Simulation summary

With PBE, we obtain for orthorhombic Cd2SeTe2Zn (space group Imm2) a cell volume per atom of 32.4 Å^3/atom.

Measurements on GeO2 (P3121) find a volume of 13.54 Å³/atom (298 K, diffraction). With PBEsol, we obtain for alpha-quartz germania a cell volume per atom of 13.6 Å^3/atom.

With PET-OMat-S (machine-learned potential), we obtain for IrCo2Ag (space group P4/mmm) a cell volume per atom of 13.7 Å^3/atom.

Calculations on monoclinic Cu7Ni (space group C2/m) (ε_biax = -1.2% in the (001) plane) with PET-OMat-S (machine-learned potential) yield a cell volume per atom of 11.4 Å^3/atom.